Calculated properties

We ran r2SCAN meta-GGA on Ga1 O6 Y3 (No. 36) and found that its electronic permittivity by r2SCAN is 3.84.
We ran r2SCAN meta-GGA on defect chalcopyrite HgGa<sub>2</sub>Se<sub>4</sub> (No. 82) and found that its electronic permittivity by r2SCAN is 7.54.
We ran r2SCAN meta-GGA on HfNI (Pmmn) and found that its electronic permittivity by r2SCAN is 5.89.
We ran r2SCAN meta-GGA on Cd1 H1 I1 S1 (No. 31) and found that its electronic permittivity by r2SCAN is 5.20.
We ran r2SCAN meta-GGA on O6 Pb1 Sr1 Te2 (No. 1) and found that its electronic permittivity by r2SCAN is 3.98.
We ran r2SCAN meta-GGA on O3 Rb1 Ta1 (No. 38) and found that its electronic permittivity by r2SCAN is 4.78.
We ran r2SCAN meta-GGA on F1 I2 K1 O5 (No. 7) and found that its electronic permittivity by r2SCAN is 3.17.
We ran r2SCAN meta-GGA on Cd1 H6 Ir1 Na1 (No. 216) and found that its electronic permittivity by r2SCAN is 4.60.
When I1 Li1 Rb2 Te1 (No. 129) is calculated with r2SCAN meta-GGA, the electronic permittivity by r2SCAN is 3.35.
When Mg1 Se1 (No. 194) is calculated with r2SCAN meta-GGA, the electronic permittivity by r2SCAN is 4.64. Measurements on Mg1 Se1 (rock-salt, Fm-3m) find an electronic permittivity of 5.95.
When delafossite CuAlO<sub>2</sub> (No. 166) is calculated with r2SCAN meta-GGA, the electronic permittivity by r2SCAN is 5.23. As measured, CuAlO2 (R-3m) has an electronic permittivity of 3.6 (single crystal, along c, refractive index from interference fringes).
We ran r2SCAN meta-GGA on ZnPt(CN)4 (P-42m) and found that its electronic permittivity by r2SCAN is 3.25.
We ran r2SCAN meta-GGA on NaNbSiO5 (Cc) and found that its electronic permittivity by r2SCAN is 3.69.
We ran r2SCAN meta-GGA on Al3 B4 In1 O12 (No. 155) and found that its electronic permittivity by r2SCAN is 3.18.
We ran r2SCAN meta-GGA on RbBF4 (I41/amd) and found that its electronic permittivity by r2SCAN is 1.86.
When Ca1 N2 Sn1 (No. 194) is calculated with r2SCAN meta-GGA, the electronic permittivity by r2SCAN is 6.63.
We ran r2SCAN meta-GGA on H6 Li1 Ru1 Y1 (No. 216) and found that its electronic permittivity by r2SCAN is 5.11.
When H6 La1 Na1 Ru1 (No. 216) is calculated with r2SCAN meta-GGA, the electronic permittivity by r2SCAN is 4.91.
We ran r2SCAN meta-GGA on Ga1 Na1 Te2 (No. 122) and found that its electronic permittivity by r2SCAN is 6.15.
We ran r2SCAN meta-GGA on Ba1 O4 Se1 (No. 88) and found that its electronic permittivity by r2SCAN is 2.97.
When S2 Sm1 Tl1 (No. 166) is calculated with r2SCAN meta-GGA, the electronic permittivity by r2SCAN is 6.68.
When YZnAsO (P4/nmm) is calculated with r2SCAN meta-GGA, the electronic permittivity by r2SCAN is 8.84.
We ran r2SCAN meta-GGA on B2 Nb1 O6 Rb1 (No. 31) and found that its electronic permittivity by r2SCAN is 3.16.
We ran r2SCAN meta-GGA on I6 K4 Mg1 (No. 229) and found that its electronic permittivity by r2SCAN is 2.86.